First-principles data

- Ca2Ni3O8 (C2/m), (110) surface, 10.0 Å film: DFT-r2SCAN calculated lowest direct band-gap energy E_dir 0.539 eV
- KAsF6 (C2/m, No. 12), (001) facet, 16.8 Å film: DFT-HSE06 calculated lowest direct band-gap energy E_dir 8.359 eV
- CdZnSe2 (Pmn21), (100) surface, 6.2 Å film: DFT-HSE06 calculated lowest direct band-gap energy E_dir 2.856 eV [experiment: bulk CdZnSe2 (alloy, F-43m): band gap 2.1 eV (experimental value quoted from Adachi's 2009 compilation)]
- ordered InP0.6As0.4 (C2, No. 5), (100) facet, 14.1 Å film: DFT-HSE06 calculated lowest direct band-gap energy E_dir 1.459 eV [experiment: InP0.6As0.4 (alloy, F-43m): band gap 0.93 eV (film, 4 K, photoluminescence)]
- CuBiS2 (R-3m, No. 166), (11-20) facet, 8.3 Å film: DFT-HSE06 calculated lowest direct band-gap energy E_dir 2.467 eV [experiment: bulk CuBiS2 (Pnma): band gap 1.65 eV]
- CaThI6 (C2/m): rVV10 calculated lowest direct band-gap energy E_dir 2.598 eV
- Cu2TiTe3 (P21/m, No. 11), 2D sheet, 1 layer: HSE12s (remark: doubtful) calculated lowest direct band-gap energy E_dir 0.488 eV
- Ba2Si3O8 (P21/c): DFT-HSE06 calculated lowest direct band-gap energy E_dir 6.295 eV
- orthorhombic GeS, 2D sheet, 4 layers: PBE0@PBE calculated lowest direct band-gap energy E_dir 2.475 eV [experiment: bulk GeS (Pnma): smallest direct gap 1.6 eV (single crystal, room-temperature absorption)]
- Ba2Se3 (I41md), (110) surface, 6.4 Å film: HISS+SOC calculated lowest direct band-gap energy E_dir 2.305 eV
- SnGe3S2Se2 (R3m, No. 160), (11-20) facet, 5.9 Å film: HSEsol calculated lowest direct band-gap energy E_dir 1.063 eV
- RbAlO2 (I-42d, No. 122), (110) facet, 4.0 Å film: HSE12s calculated lowest direct band-gap energy E_dir 4.099 eV
- In2STe2 (Imm2, No. 44): DFT-HSE06 calculated lowest direct band-gap energy E_dir 1.907 eV
- MgHg3S3Se (R3m, No. 160), (11-20) facet, 4.2 Å film: HISS+SOC calculated lowest direct band-gap energy E_dir 2.797 eV
- In4Se3S (P2/m), sheet, 2 layers: HSE12s calculated lowest direct band-gap energy E_dir 2.000 eV, hole conductivity effective mass (directional harmonic mean) 5.339 m₀
- AgAlS2 (R-3m, No. 166), (11-20) facet, 12.3 Å film: DFT-HSE06 calculated lowest direct band-gap energy E_dir 2.853 eV [experiment: bulk AgAlS2 (chalcopyrite, I-42d): band gap 3.13 eV]